mBJ run on SnGeSi8C10 (No. 6) finished: hole effective mass (harmonic mean over directions) = 0.648 m₀
MACE-MPA-0+D3(BJ) (machine-learned potential) run on La2SeO6 (No. 15) finished: bulk modulus = 116 GPa
MEAM (force field) run on L12 CuNi3 finished: shear modulus (VRH average) = 81.92 GPa, isotropic Young's modulus in the Voigt–Reuss–Hill (VRH) scheme = 212.8 GPa, mixing energy relative to Ni and Cu in the Fm-3m structure = 30.00 meV atom⁻¹, VRH Poisson's ratio = 0.299, polycrystalline longitudinal sound velocity = 5.655 km/s, isotropic aggregate VS = 3.028 km/s
PBEsol run on Al3InGa2As6 (No. 1) finished: alloy formation enthalpy from the Imm2 parent compounds In2GaAs3 and Al2GaAs3 = 3.286 meV atom⁻¹
PBE run on fcc Ti (110), 17.2 Å thick film finished: E_vac − EF = 3.1 eV [lab value: Ti (P63/mmc): work function = 4.3 eV (approximate value)]
PET-MAD-S 1.6 (machine-learned potential) run on NbMoN2 (No. 156) finished: minimum optical phonon frequency ω_min at the Γ point (imaginary modes negative) = 119.4 cm^-1
PET-OMat-S (machine-learned potential) run on Al3GaP3As (P1) finished: cell volume per atom = 22 Å^3/atom
PBEsol run on RbGdS2 (No. 166) finished: net magnetization = 1.8 μB/atom
optB88-vdW run on SrAlSnH (P3m1), Si substituting for Sn, 1 in 9 (remark: doubtful: it includes the strain energy of another functional's geometry) finished: substitution energy E_sub = 0.1 eV
revPBE run on Sn2SiGe3N8 (No. 6) finished: effective mass of electrons = 0.24 m₀
PET-OMat-S+D3(BJ) (machine-learned potential) run on Sn3S2Se4 (No. 12) finished: cell volume per atom = 25 Å^3/atom
SevenNet-0 (machine-learned potential) run on cubic SnTe, neutral Sn vacancy defect, Te-rich limit, 32-atom supercell finished: ΔEf = -0.1 eV
HSE06@PBE run on Ge4SSeTe2 (No. 6), neutral Te vacancy defect (site 1 of 2), 32-atom simulation cell finished: calculated widest band gap in the vicinity of the Fermi level = 0.722 eV, calculated E_gap (HOMO-LUMO) = 0.722 eV
HSE06@PBE run on GeSiO4 (No. 4), neutral Si vacancy defect, 24-atom simulation cell (remark: doubtful) finished: calculated widest band gap in the vicinity of the Fermi level = 2.443 eV
PBEsol run on InGaAl2P4 (11-20) (No. 156), 7.8 Å thick film finished: valence band maximum below the vacuum level = 5.6 eV
PET-MAD-S 1.6 (machine-learned potential) run on MnP-type PdGe (No. 62) finished: cell volume per atom = 16 Å^3/atom [lab value: volume = 15.75 Å³/atom (diffraction)]
LDA run on BiCuSeO (P4/nmm), (100) surface, 3.9 Å film finished: CBM depth below vacuum = 3.8 eV
PBEsol run on TiHf2C2N (I4mm), neutral C vacancy (next to 5 Hf and 1 Ti), 30-atom cell finished: N(E) within ~0.4 eV of EF = 0.248 states/eV per atom
r2SCAN run on HfZrC2 (P4/mmm), N substituting for C (next to 2 Hf and 4 Zr), 1 in 16 finished: N(E) within ~0.4 eV of EF = 0.130 states/eV per atom
r2SCAN run on rock-salt HfN finished: N(E) within ~0.2 eV of EF = 0.300 states/eV per atom, mean magnitude of the group velocity on the Fermi surface = 11.03 10⁵ m/s
PBE run on Sn2GeSe6, sheet finished: calculated widest band gap in the vicinity of the Fermi level = 0.382 eV, calculated E_gap (HOMO-LUMO) = 0.382 eV
LDA run on Si3Ge2Sn (No. 156), neutral H interstitial, +1% biaxial strain in the (0001) plane of the ordered structure, 24-atom supercell, referenced to the pure elements (remark: doubtful: it includes the strain energy of another functional's geometry) finished: ΔEf = 0.9 eV
RPBE run on CaH4CdO4, neutral H vacancy defect (site 2 of 2) in a sheet, 20-atom simulation cell finished: net μ_spin per cell = 1 μ_B, maximum local spin moment = 0.835 μ_B
PBEsol run on Ni2Au3Al3 (110) (No. 99), 6.9 Å thick film finished: N(E) within ~0.2 eV of EF = 0.469 states/eV per atom